DFT results

Task: estimate the PBE result for the FePdAs2Se2 (100) surface in P21 (17.5-Å-thick slab) (remark: doubtful).
Answer: work function 4.75 eV

Task: estimate the PBE result for a (001) film of CoSi (about 9 Å thick, with Ru for the outermost Co).
Answer: N(EF) 0.574 states/eV per atom

Task: estimate the PBE result for a neutral Ta vacancy in Ta2VOs in Fm-3m (periodic cell with 32 atoms).
Answer: average DOS within approximately ±0.4 eV of the Fermi level 0.881 states/eV per atom

Q: What does PBEsol give for TaSi2C2Sn in Imm2?
A: The average DOS within approximately ±0.4 eV of the Fermi level is 0.357 states/eV per atom.

Task: estimate the HSEsol result for the ordered ZnSe0.5Te0.5 (11-20) surface in P3m1 (4.1-Å-thick slab).
Answer: calculated Eg (direct) 3.628 eV
Measurements on bulk ZnSe0.5Te0.5 (alloy, F-43m) find a band gap of 2.3 eV.

Task: estimate the PBE result for the Co3Fe (111) surface in Pm-3m (8.0-Å-thick slab) (remark: doubtful: it includes the strain energy of another functional's geometry).
Answer: specific surface energy 2.14 J/m^2

Task: estimate the WC result for a 2D sheet of ordered GeS0.5Se0.5 in P21/m (4-layer-thick film) (remark: doubtful).
Answer: effective mass of electrons 0.45 mₑ

Task: estimate the PBEsol result for the (11-20) surface of HfZrN2 in P-6m2 (9.4 Å film).
Answer: ⟨dNN⟩ 2.169 angstrom, separation of the film's two opposite outermost atomic planes 7.856 angstrom and shortest interatomic contact 2.067 angstrom

Q: What does r2SCAN give for CdIn2S4 in I-4?
A: The calculated bandgap is 2.02 eV.
In experiments on CdIn2S4 (Fd-3m), the band gap is 2.35 eV (single crystal, room-temperature optical absorption).

Task: estimate the PBEsol result for the (10-11) surface of rhombohedral Sb in R-3m (14.4 Å film) (remark: doubtful: it includes the strain energy of another functional's geometry).
Answer: specific surface energy 0.48 J/m^2

Q: What does PBE give for Hf5MnAs4 in C2/m (remark: doubtful: it includes the strain energy of another functional's geometry)?
A: The mixing energy relative to Mn3As2 and Hf3As2 in the C2/m structure is -93.09 meV atom⁻¹.

Q: What does PET-OMat-S (machine-learned potential) give for Ag3Sb in Pm-3m?
A: The K0 is 77 GPa.

Task: estimate the BLYP result for the GeSi5 (100) surface in I-4m2 (H-passivated thin film, t = 3.9 Å).
Answer: electron affinity χ 2.59 eV

Q: What does PBEsol give for a neutral O interstitial in ordered Mg0.5Zn0.5O in Amm2 (referenced to the elemental phases, 32 atoms per supercell, biaxial ε∥ = -0.5% in (10-10))?
A: The E_f is 1.71 eV.

Task: estimate the EAM (force field) result for Co3Al2Fe in P-3m1.
Answer: K0 162 GPa

Task: estimate the rev-vdW-DF2 result for substitutional P on the Te site (site 1 of 5) in ordered MoS0.75Te1.25 in P3m1 (site fraction 1/15).
Answer: substitutional energy 0.11 eV

Task: estimate the PBE result for NiCu2Al in P3m1.
Answer: lowest Γ-point phonon frequency excluding acoustic modes (imaginary reported as negative) 92.04 cm⁻¹

Q: What does PBEsol give for LiBaGaP2 in I-4m2?
A: The mean atomic volume is 20.5 A^3/atom.

Q: What does LDA give for Te substituting for S in ZrS in P4/nmm (1 in 16)?
A: The cell parameter a is 3.585 angstrom, the unit cell dimension c is 5.437 angstrom, the ⟨dNN⟩ (dopant site, 6-fold coordination) is 2.821 angstrom and the relative variation of the volume per atom is 2.536 %.

Task: estimate the PET-OMAD-S (machine-learned potential) result for a (001) slab of chlorargyrite (AgCl) (13.6-Å-thick slab).
Answer: specific surface energy 0.19 J/m^2

Task: estimate the PW91 result for the (110) surface of zinc-blende CdS in F-43m (16.7 Å film).
Answer: ionization potential (IP) 6.04 eV
Measurements on CdS (phase not stated) find an ionisation energy of 6.7 eV (single crystal, (110) face, 1x1 surface).

Q: What does PBE give for Pt6NiPdSi8 in Pm?
A: The mean atomic volume is 14.9 A^3/atom.

Task: estimate the HSE03 result for a 2D sheet of 3R graphite (C) (1-layer).
Answer: calculated bandgap 0.00 eV
In the lab, C (graphene) shows a band gap of 0.0 eV (monolayer, large-area graphene, zero-gap).

Q: What does PBE+D3(BJ) give for a 2D sheet of ordered SnS1.5Se0.5 in Pm (2-layer-thick film)?
A: The calculated Eg (direct) is 1.065 eV.

Task: estimate the r2SCAN result for the (101) surface of NiIn2 in I4/mcm (6.3 Å film) (remark: doubtful).
Answer: average DOS within approximately ±0.2 eV of the Fermi level 0.581 states/eV per atom

Task: estimate the SevenNet-0 (machine-learned potential) result for Rb2ClF in P4/mmm (remark: doubtful: the cell and its end members may not have kept one structure).
Answer: mixing energy relative to RbF and RbCl in the Fm-3m structure 85.22 meV atom⁻¹

Q: What does MACE-MPA-0 (machine-learned potential) give for ZrWN2 in P-6?
A: The K0 is 249 GPa.

Task: estimate the PW91 result for Cs2Se3 in Cmc21.
Answer: calculated bandgap 0.71 eV

Task: estimate the PBEsol result for Zr3N4 in I-43d (remark: doubtful).
Answer: E_f -1.42 eV atom⁻¹

Q: What does PBEsol give for substitutional N on the O site (site 1 of 4) in Ba3ZrSn2O9 in P4/mmm (site fraction 1/18)?
A: The total spin moment per cell is 1.001 μB.

Task: estimate the PET-MAD-S 1.6 (machine-learned potential) result for a neutral C vacancy (next to 3 Si and 1 Ti) in TiSiC2 in P63mc (32-atom cell, from the pure elements).
Answer: E_f 1.90 eV

Q: What does HSE06@PBE give for SnGeSTe in R3m?
A: The calculated energy gap between occupied and unoccupied states is 0.175 eV.